Net moment: calculated and measured

Mn3GaC (Pm-3m). Measurements give 0.6622 μB (saturation moment per atom, powder, in a saturating field, 4.2 K, high-field magnetisation) and 0.852 μB (saturation moment per atom, cubic perovskite, ferromagnetic cubic phase). Calculations give 0 μB/atom with r²SCAN, 2.384 μB/atom with HSE06 and 1.134 μB/atom with LDA.

cubic FeV2O4. In the lab it is 0.279 μB (saturation moment per atom, spinel, 4.2 K). Calculations give 0 μB/atom with GGA-PBE, 0.241 μB/atom with LDA and 1.143 μB/atom with PBE0.

orthorhombic FeGaO3 (Pna21). In the lab it is 0.09 μB (saturation moment per atom, orthorhombic Pc2_1n, ceramic, 5 K, vibrating sample magnetometry). Calculations give 0 μB/atom with r²SCAN+U, 0 μB/atom with HSE06 and 0 μB/atom with r²SCAN.

Mn3SnC (Pm-3m). Measurements give 0.234 μB (saturation moment per atom, cubic antiperovskite, powder, 5 K, SQUID magnetization) and 0.42 μB (saturation moment per atom, perovskite, ferromagnetic, per Mn atom). Calculations give 0.63 μB/atom with GGA-PBE, 0.632 μB/atom with LDA and 0.603 μB/atom with GGA-PBEsol.

L21 Co2TiAl. Measurements give 0.1875 μB (saturation moment per atom, 5 K, SQUID magnetometry), 0.177 μB (saturation moment per atom, L2_1), 0.185 μB (saturation moment per atom) and 0.175 μB (saturation moment per atom, L2_1). Calculations give 0.147 μB/atom with LDA, 0.25 μB/atom with GGA-PBE and 0.242 μB/atom with GGA-PBEsol.

YCo12B6 (R-3m). Measurements give 0.342 μB (saturation moment per atom, SrNi12B6 type, 4.2 K). Calculations give 0.505 μB/atom with r²SCAN and 0.369 μB/atom with GGA-PBE.

MnPd5P (P4/mmm). Experiment gives 0.5714 μB (saturation moment per atom, anti-CeCoIn5-type tetragonal, powder, 2 K, isothermal magnetization). Calculations give 0.677 μB/atom with HSE06, 0.629 μB/atom with GGA-PBEsol and 0.667 μB/atom with TASK.

Ba2CoWO6 (Fm-3m). Measurements give 0.21 μB (saturation moment per atom, in a saturating field, 1.6 K, pulsed-field magnetization). Calculations give 0.3 μB/atom with HSE06, 0.3 μB/atom with LDA and 0 μB/atom with GGA-PBE.